r2SCAN predicts that tetragonal Ba3Cu2O4F2 (space group I4/mmm, #139) has a Neel temperature of 185 K.
r2SCAN gives Ca2Tc3O8 (space group C2/m) a Neel temperature of 78 K, a mean field temperature of 789 K, a Curie Weiss temperature of -455 K, a magnon bandwidth of 118 meV, a fastest magnon speed of 16 km/s and a slowest magnon speed of 0.16 km/s.
r2SCAN predicts that hexagonal CaFe2Al9 (space group P6/mmm, #191) has a Neel temperature of 198 K, a Curie Weiss temperature of 96 K and a fastest magnon speed of 87 km/s.
r²SCAN+rVV10 predicts that orthorhombic KGdZnSe3 (space group Cmcm, #63) has a Neel temperature of 2.9 K.
r2SCAN predicts that tetragonal YMn4Al8 (space group I4/mmm, #139) (remark: With all its spins parallel, the crystal lies 20 meV per spin above this order in r2SCAN, which is far less than in the model. So its spins don't follow the model, and none of these values can be relied on) has a Neel temperature of 696 K and a slowest magnon speed of 52 km/s.
r2SCAN gives tetragonal YV2Ru2 (space group I4/mmm, #139) (remark: The state that began with all its spins parallel has lost its moments, and lies 3.1 meV per spin above this order in r2SCAN, which is far less than parallel spins do in the model. So its spins don't follow the model, and none of these values can be relied on) a Neel temperature of 169 K, a Curie Weiss temperature of -32 K, a fastest magnon speed of 100 km/s and a slowest magnon speed of 75 km/s.
r2SCAN gives orthorhombic VZn5 (space group Cmmm, #65) a Neel temperature of 710 K, a mean field temperature of 822 K, a Curie Weiss temperature of -128 K, a magnon bandwidth of 380 meV, a fastest magnon speed of 120 km/s and a slowest magnon speed of 75 km/s.
r2SCAN gives FeGeOSe (space group Pca21) a Neel temperature of 199 K and a mean field temperature of 388 K.
r2SCAN gives Hf2Co2Ni (space group Immm) a Neel temperature of 182 K and a fastest magnon speed of 60 km/s.
r2SCAN gives rhombohedral YMn2Si (space group R3m, #160) a Neel temperature of 970 K, a mean field temperature of 1960 K and a fastest magnon speed of 99 km/s.
r2SCAN predicts that LaCo2Al3 (space group Cmcm) has a Neel temperature of 298 K.
r2SCAN gives orthorhombic YMoO3 (space group Pnma, #62) a Neel temperature of 297 K, a mean field temperature of 425 K, a Curie Weiss temperature of -413 K, a magnon bandwidth of 83 meV, a fastest magnon speed of 33 km/s and a slowest magnon speed of 20 km/s.
r²SCAN+U+rVV10 gives trigonal AgBiMnCl6 (space group P-31c, #163) a Neel temperature of 1.2 K.
r2SCAN predicts that hexagonal CoNb4S8 (space group P6_3/mmc, #194) has a Neel temperature of 183 K, a mean field temperature of 247 K, a Curie Weiss temperature of 55 K, a magnon bandwidth of 78 meV and a fastest magnon speed of 23 km/s.
r2SCAN predicts that triclinic CaCuIrO5 (space group P-1, #2) has a Neel temperature of 121 K, a mean field temperature of 237 K, a Curie Weiss temperature of -83 K, a magnon bandwidth of 181 meV, a fastest magnon speed of 36 km/s and a slowest magnon speed of 10 km/s.
r2SCAN predicts that tetragonal FrMnAs (space group P4/nmm, #129) has a Neel temperature of 319 K and a fastest magnon speed of 31 km/s.
r2SCAN gives tetragonal RbMnAs (space group P4/nmm, #129) a Neel temperature of 333 K and a fastest magnon speed of 31 km/s.
r2SCAN predicts that orthorhombic Sr2GdCu2GaO7 (space group Ima2, #46) has a Neel temperature of 221 K.
r2SCAN predicts that orthorhombic CaTi2O4 (space group Pmmn, #59) has a Neel temperature of 170 K, a mean field temperature of 278 K, a Curie Weiss temperature of 31 K, a magnon bandwidth of 258 meV, a fastest magnon speed of 37 km/s and a slowest magnon speed of 21 km/s.
r2SCAN gives tetragonal Ba3Cu2HgO6 (space group P4/mmm, #123) a Neel temperature of 172 K.
r2SCAN gives FeAl3 (space group Cmcm) (remark: The state that began with all its spins parallel has lost its moments, and lies 17 meV per spin above this order in r2SCAN, which is far less than parallel spins do in the model. So its spins don't follow the model, and none of these values can be relied on) a Neel temperature of 209 K, a mean field temperature of 302 K and a fastest magnon speed of 170 km/s.
r2SCAN predicts that tetragonal Co2CuAl3 (space group P4/mmm, #123) (remark: With all its spins parallel, the crystal lies 6.1 meV per spin above this order in r2SCAN, which is far less than in the model. So its spins don't follow the model, and none of these values can be relied on) has a Neel temperature of 152 K, a mean field temperature of 238 K, a Curie Weiss temperature of 39 K, a magnon bandwidth of 430 meV, a fastest magnon speed of 110 km/s and a slowest magnon speed of 46 km/s.
r2SCAN gives Ti4MnIr (space group P4/mmm) a Neel temperature of 378 K and a fastest magnon speed of 26 km/s.
r2SCAN predicts that cubic NbCoRhCu (space group F-43m, #216) has a Neel temperature of 191 K, a magnon bandwidth of 181 meV and a fastest magnon speed of 79 km/s.
r2SCAN predicts that Sc3CuIn2 (space group P4/mmm) has a Neel temperature of 148 K, a Curie Weiss temperature of 250 K and a fastest magnon speed of 21 km/s.
r2SCAN gives tetragonal SrFeAuP (space group P4/nmm, #129) a Neel temperature of 277 K and a slowest magnon speed of 17 km/s.
r2SCAN predicts that monoclinic Ca2Ru3O8 (space group C2/m, #12) has a Neel temperature of 64 K, a mean field temperature of 407 K, a Curie Weiss temperature of -144 K, a magnon bandwidth of 85 meV and a fastest magnon speed of 12 km/s.
r2SCAN predicts that tetragonal manganese(II) selenide (space group P4/nmm, #129) has a Neel temperature of 420 K, a mean field temperature of 1150 K, a magnon bandwidth of 127 meV and a fastest magnon speed of 38 km/s. In experiments on MnSe (Fm-3m), the Néel temperature is 160 K.
r2SCAN gives monoclinic FeMo2S4 (space group C2/c, #15) a Neel temperature of 56 K, a mean field temperature of 191 K, a magnon bandwidth of 30 meV, a fastest magnon speed of 8.6 km/s and a slowest magnon speed of 1.9 km/s. Measurements on FeMo2S4 (Cc) find a Néel temperature of 110 K (for Fe, of the Fe moments, on a powder).
r2SCAN predicts that Mn3Nb6O11 (space group P-3m1) has a Neel temperature of 83 K, a mean field temperature of 155 K, a Curie Weiss temperature of -195 K, a magnon bandwidth of 25 meV, a fastest magnon speed of 2.8 km/s and a slowest magnon speed of 1.5 km/s.
r2SCAN gives NiRuRh6 (space group P4/mmm) a Neel temperature of 120 K, a mean field temperature of 158 K, a Curie Weiss temperature of -66 K, a magnon bandwidth of 89 meV, a fastest magnon speed of 45 km/s and a slowest magnon speed of 25 km/s.
r2SCAN gives SnVO2 (space group C2/m) a Neel temperature of 70 K, a mean field temperature of 129 K, a Curie Weiss temperature of 10 K, a magnon bandwidth of 50 meV, a fastest magnon speed of 7.5 km/s and a slowest magnon speed of 2.8 km/s.